Simulation summary

Within DFT-HSE06, PtRhW [P4/nmm, #129] (on the lattice of WPtCu) (remark: without LO-TO splitting) is found to have a highest-frequency Γ mode without LO–TO splitting of 281 cm^-1. Within DFT-r2SCAN, PbSi5 [C2/m, #12] (remark: without LO-TO splitting) is found to have a highest-frequency Γ mode without LO–TO splitting of 499 cm^-1. Within DFT-PBEsol, BaPtInSn2 [Imm2] (-0.8% biaxial strain in the (001) plane) (remark: without LO-TO splitting) is found to have a highest-frequency Γ mode without LO–TO splitting of 181 cm^-1. Within DFT-PBEsol, MoSi2-type AlAu2 [I4/mmm] (remark: without LO-TO splitting) is found to have a highest-frequency Γ mode without LO–TO splitting of 198 cm^-1. In2Te5 [I4/m] (-4.5% biaxial strain in the (001) plane, other dimensions held) was studied in DFT-PBEsol (remark: without LO-TO splitting), where its highest-frequency Γ mode without LO–TO splitting equals 194 cm^-1. Within PET-MAD-S 1.6 (machine-learned potential), As4Bi2Ga3In3 [P3m1, #156] (remark: without LO-TO splitting) is found to have a highest-frequency Γ mode without LO–TO splitting of 248 cm^-1. Within HSE06+D3(BJ), Cl2OS [P21/m, #11] (at 1 GPa) (remark: without LO-TO splitting) is found to have a highest-frequency Γ mode without LO–TO splitting of 1273 cm^-1. AuClI2Rb4 [P2/m, #10] was studied in MACE-MPA-0+D3(BJ) (machine-learned potential) (remark: without LO-TO splitting), where its highest-frequency Γ mode without LO–TO splitting equals 108 cm^-1. Nb6PtAg [Pm-3] was studied in DFT-PBEsol (remark: without LO-TO splitting), where its highest-frequency Γ mode without LO–TO splitting equals 274 cm^-1. BeCN2 [I-4m2, #119] (at 5 GPa) was studied in DFT-PBEsol (remark: without LO-TO splitting), where its highest-frequency Γ mode without LO–TO splitting equals 2198 cm^-1. Within DFT-r2SCAN, In2AlGaSe4 [P1] (-1.6% biaxial strain in the (001) plane) (remark: without LO-TO splitting) is found to have a highest-frequency Γ mode without LO–TO splitting of 389 cm^-1. Bi2O6PbSn [R3, #146] was studied in MACE-MPA-0+D3(BJ) (machine-learned potential) (remark: without LO-TO splitting), where its highest-frequency Γ mode without LO–TO splitting equals 519 cm^-1. BaCuIn3 [Pm-3m, #221] was studied in DFT-HSE06 (remark: without LO-TO splitting), where its highest-frequency Γ mode without LO–TO splitting equals 198 cm^-1. Within DFT-PBEsol, AsBe4K4P3 [Imm2, #44] (remark: without LO-TO splitting) is found to have a highest-frequency Γ mode without LO–TO splitting of 624 cm^-1. Li2AgBiBr6 [R3] (+2% biaxial strain in the (0001) plane) was studied in DFT-PBEsol (remark: without LO-TO splitting), where its highest-frequency Γ mode without LO–TO splitting equals 222 cm^-1. TeZn [P6422, #181] (+6.75% shear strain between [0001] and [1-100]) was studied in DFT-HSE06 (remark: without LO-TO splitting), where its highest-frequency Γ mode without LO–TO splitting equals 206 cm^-1. In the lab, unstrained TeZn (zinc blende, F-43m) shows a highest zone-centre phonon of 177 cm⁻¹ (single crystal, 300 K, off-resonance Raman).